We ran PET-OMat-S (machine-learned potential) on SnLi2N2 (space group No. 164) (+1% uniaxial strain parallel to [0001]) and found that its volume is 10 Å³/atom.

We ran PBE+U on SnPt5Eu (space group No. 148) and found that its volume is 19 Å³/atom.

We ran TPSS on Si4GeCSn2 (space group No. 8) (+1.5% (001) biaxial strain) and found that its volume is 22 Å³/atom.

When SnSiO4 (space group No. 20) (+1% (001) biaxial strain) is calculated with PBEsol, the volume is 16 Å³/atom.

When MoVTaC2 (space group No. 160) (+1.5% uniaxial strain parallel to [1-100]) is calculated with PBE, the volume is 12 Å³/atom.

We ran PBE on Cd3Mg2SeTe4 (space group No. 8) and found that its volume is 34 Å³/atom.

When Al4NiHo (space group No. 63) is calculated with PBE, the volume is 17 Å³/atom.

We ran PBEsol+D3(BJ)-ATM on NaMgAs (space group P4/nmm) and found that its volume is 22 Å³/atom. Experiment gives it a volume of 23.18 Å³/atom (diffraction).

When AlSc3N4 (space group No. 166) (-1.6% uniaxial strain parallel to [0001]) is calculated with PBEsol, the volume is 10 Å³/atom.

When MoTa (space group No. 65) is calculated with LDA, the volume is 16 Å³/atom.

When eta-Cu2In (space group P63/mmc) is calculated with PBE, the volume is 16 Å³/atom.

When Cu2Ni2Co (space group No. 160) is calculated with PBEsol, the volume is 11 Å³/atom.

We ran PBE on Au2InSb3 (space group No. 156) (remark: doubtful) and found that its volume is 32 Å³/atom.

We ran PBE on Al2In2As2SbP (space group No. 6) (+2% (100) biaxial strain) and found that its volume is 28 Å³/atom.

When beta-Hg3K2Ge2S8 is calculated with PBE, the volume is 28 Å³/atom. Measurements on Hg3K2Ge2S8 (C2) find a volume of 25.76 Å³/atom (293 K, diffraction).

When K2NiF4-type TiSr2O4 (-1% (110) biaxial strain) is calculated with rigid-ion Morse (force field), the volume is 14 Å³/atom. In experiments on unstrained TiSr2O4 (I4/mmm), the volume is 13.58 Å³/atom (diffraction).

When Mg2CuGeO4 (space group Cm) is calculated with r²SCAN, the volume is 10 Å³/atom.

When NiPdSi (space group No. 216) is calculated with r²SCAN, the volume is 14 Å³/atom.

When AlGaHfMoO8 (space group Cm) is calculated with vdW-DF-C09, the volume is 12 Å³/atom.

We ran PBE on NiRuGeSi (space group No. 6) and found that its volume is 14 Å³/atom.

When NiFeB (space group No. 46) is calculated with PET-OMat-S (machine-learned potential), the volume is 9 Å³/atom.

We ran PBE on SrHfSe3 (space group Pm-3m) and found that its volume is 28 Å³/atom.

When OsMnVSc (space group No. 216) is calculated with r²SCAN (remark: doubtful), the volume is 15 Å³/atom.

When ZnMgO2 (space group No. 115) (+1% (001) biaxial strain) is calculated with WC, the volume is 12 Å³/atom.